{"compound": "LaPdBi", "space_group": "F-43m", "method": "r2SCANh", "calculated energy gap [eV]": 0.7, "observed": "band gap 0.05 eV (polycrystal, Arrhenius slope of high-temperature resistivity)"}
{"compound": "Ni2CoSc4", "space_group": "R-3m", "method": "r2SCAN", "incompressibility [GPa]": 89}
{"compound": "Sr3Fe2O5", "space_group": "Immm", "method": "a test of r2SCAN's magnetic order (no splitting calculated)", "remark": "not an altermagnet", "average altermagnetic splitting ⟨ΔE⟩ from HSE06 [eV]": 0.000}
{"compound": "In3AgP2Se2 (001)", "space_group": "P-4m2", "method": "r2SCAN+rVV10", "remark": "may be polar", "surface energy per unit area [J m-2]": 1.0}
{"compound": "MnMo2B2", "space_group": "P4/mbm", "method": "r2SCAN", "theoretical density [g/cm3]": 8.36, "E_compound − E_competing phases [meV/atom]": -64, "cohesive energy (E_coh) [eV per atom]": 5.86, "density of states at the Fermi level [per eV per atom]": 0.33}
{"compound": "MnHf3N", "space_group": "Cmcm", "method": "r2SCAN", "enthalpy of formation [eV per atom]": -0.9}
{"compound": "Fe5GeB2", "space_group": "I4/mcm", "system": "transition: Curie", "method": "r2SCAN linear response, Monte Carlo", "linear-response Curie temperature TC [K]": 1262}
{"compound": "KAl3Si3O12H2", "space_group": "Cc", "method": "diffusion Monte Carlo on cohesion (with LDA's fixed nodes)", "atomisation energy per atom calculated with diffusion QMC [eV per atom]": 5.92}
{"compound": "Mn2SrF6 (301)", "space_group": "Pnma", "method": "r2SCAN+U", "surface energy per unit area [J m-2]": 0.6}
{"compound": "CuV2O6", "space_group": "P-1", "method": "r2SCAN+U", "energy gain ΔE of the spin-spiral (SS) state vs. the lowest collinear state [meV per magnetic atom]": 0.0, "canting angle from collinear alignment of the spin spiral's closest spins that rotate relative to each other [°]": 0.00, "magnitude of the spin-spiral wave vector q [° per nm]": 0}
{"compound": "cubic lead(II) zirconate", "space_group": "Pm-3m", "method": "r2SCAN", "incompressibility [GPa]": 171, "observed": "PbZrO3 (orthorhombic perovskite, Pbam): bulk modulus 154 GPa"}
{"compound": "FeZn", "space_group": "P4/mmm", "method": "r2SCAN+DMFT at 600 K with a fixed double counting", "magnetic-ion PDOS normalized to the total DOS at the poorer DMFT gap edge (0 when the gap is absent or determined by a wide band) [%]": 0.00, "average long-lived magnetic moment of the Fe atoms from DMFT [Bohr magnetons]": 1.81}
{"compound": "pyrochlore scandium pyrosilicate", "space_group": "Fd-3m", "method": "r2SCAN", "shear modulus μ [GPa]": 164.7, "E-modulus [GPa]": 410, "observed": "Sc2Si2O7 (beta (type C), C2/m): Young's modulus 229 GPa (ceramic, 300 K, nanoindentation)"}
{"compound": "stannite GaZn2CuS4", "method": "r2SCAN", "calculated smallest direct gap [eV]": 1.72}
{"compound": "V4BaO9", "space_group": "P2/c", "method": "r2SCAN+U", "incompressibility [GPa]": 89}
{"compound": "CsTe4", "space_group": "P21/c", "method": "r2SCAN+rVV10", "shear modulus μ [GPa]": 8, "E-modulus [GPa]": 20}